DFT results

DFT (r2SCAN) predicts that Y₄RuCd (F4̄3m) (remark: without LO-TO splitting) has a highest zone-center phonon frequency of 181 cm⁻¹. DFT (r2SCAN) predicts that Na₂LuMoO₄(PO₄) (Ibca) (remark: without LO-TO splitting) has a highest zone-center phonon frequency of 1154 cm⁻¹. DFT (r2SCAN) gives Cu3PO4 (P-43m) (remark: has imaginary modes; without LO-TO splitting) a highest zone-center phonon frequency of 970 cm⁻¹. In the lab, SiC (3-layer polytype, F-43m) shows a highest zone-centre phonon of 795 cm⁻¹ (Raman). DFT (r2SCAN) gives 24R-SiC (remark: without LO-TO splitting) a highest zone-center phonon frequency of 964 cm⁻¹. DFT (r2SCAN) gives K₂FeP₂S₆ (P2₁/c) (remark: without LO-TO splitting) a highest zone-center phonon frequency of 609 cm⁻¹. DFT (r2SCAN) predicts that AgMg₃(CO₃)₄ (C2) (remark: without LO-TO splitting) has a highest zone-center phonon frequency of 1547 cm⁻¹. r²SCAN+U predicts that Bi2NiGeO6 (R3) (remark: without LO-TO splitting) has a highest zone-center phonon frequency of 685 cm⁻¹. PBEsol+U gives SrLa₂IrO₆ (P2₁/c) (remark: without LO-TO splitting) a highest zone-center phonon frequency of 643 cm⁻¹. DFT (r2SCAN) predicts that Pb₂O₃ (Pnma) (remark: has imaginary modes; without LO-TO splitting) has a highest zone-center phonon frequency of 571 cm⁻¹. DFT (r2SCAN) gives CaCu3O4 (Cmmm) (remark: without LO-TO splitting) a highest zone-center phonon frequency of 621 cm⁻¹. DFT (r2SCAN) predicts that NaLiB₄O₇ (Fdd2) (remark: without LO-TO splitting) has a highest zone-center phonon frequency of 1504 cm⁻¹. DFT (r2SCAN) gives HfVP (Pnma) (remark: without LO-TO splitting) a highest zone-center phonon frequency of 408 cm⁻¹.